Calculated properties

| Crystal | Symmetry | System | Functional | Remark | Highest zone-center phonon [cm⁻¹] | observed |
|---|---|---|---|---|---|---|
| cubic BaZrO3 | Pm-3m | at 5 GPa | BLYP | without LO-TO splitting | 494 | BaZrO3 (cubic perovskite, Pm-3m) at ambient pressure: highest zone-centre phonon 520 cm⁻¹ (ceramic, IR spectroscopy) |
| WTi | #221 | +0.5% biaxial strain in the (001) plane | EAM (force field) | without LO-TO splitting | 251 | - |